Sc2SSeH2 [P-3m1] by PBEsol (remark: without LO-TO splitting) => highest zone-center phonon frequency 1172 cm⁻¹
Fe2In3 [P-3m1] by HSEsol (remark: without LO-TO splitting) => highest zone-center phonon frequency 243 cm⁻¹
NiCuTe [F-43m], -3% biaxial strain in the (001) plane by r²SCAN (remark: without LO-TO splitting) => highest zone-center phonon frequency 227 cm⁻¹
rock-salt InAs [Fm-3m] by r²SCAN (remark: without LO-TO splitting) => highest zone-center phonon frequency 115 cm⁻¹ [measured: InAs (zincblende, F-43m): highest zone-centre phonon 217.4 cm⁻¹ (300 K, polarized micro-Raman)]
ω-Nb [P6/mmm], +1.5% uniaxial strain along [1-100] by EAM (force field) (remark: without LO-TO splitting) => highest zone-center phonon frequency 131 cm⁻¹
TiNbGaAl [Pmmm], +2% biaxial strain in the (100) plane by r²SCAN (remark: without LO-TO splitting) => highest zone-center phonon frequency 326 cm⁻¹
Hf3TiCN3 [P4/mmm] by MACE-MPA-0 (machine-learned potential) (remark: without LO-TO splitting) => highest zone-center phonon frequency 594 cm⁻¹
Cd4Zn3Te7 [R3m] by PET-OMat-S (machine-learned potential) (remark: without LO-TO splitting) => highest zone-center phonon frequency 179 cm⁻¹
Hg3CdSeTe3 [Pmm2] by SOGGA (remark: without LO-TO splitting) => highest zone-center phonon frequency 163 cm⁻¹
YInSe3 [P21/m] by PBEsol (remark: without LO-TO splitting) => highest zone-center phonon frequency 247 cm⁻¹
MgGa2Te4 [R-3m] by rVV10 (remark: doubtful: differences from other cells or methods may come from unequal k-meshes, smearings or other settings; without LO-TO splitting) => highest zone-center phonon frequency 236 cm⁻¹
CdZn2STe2 [I-4m2], -3% uniaxial strain along [001] by MACE-MPA-0 (machine-learned potential) (remark: without LO-TO splitting) => highest zone-center phonon frequency 231 cm⁻¹
AlB2-type TiB2 [P6/mmm], -1.5% uniaxial strain along [11-20] by r²SCAN (remark: without LO-TO splitting) => highest zone-center phonon frequency 940 cm⁻¹
Mg4Zn3O7 [I4/mmm], -1.5% biaxial strain in the (001) plane by PBEsol (remark: without LO-TO splitting) => highest zone-center phonon frequency 623 cm⁻¹
SnSe2 [R-3m] by r²SCAN+rVV10 (remark: without LO-TO splitting) => highest zone-center phonon frequency 252 cm⁻¹
HgSnZn2Te4 [C2/m] by PBEsol (remark: without LO-TO splitting) => highest zone-center phonon frequency 144 cm⁻¹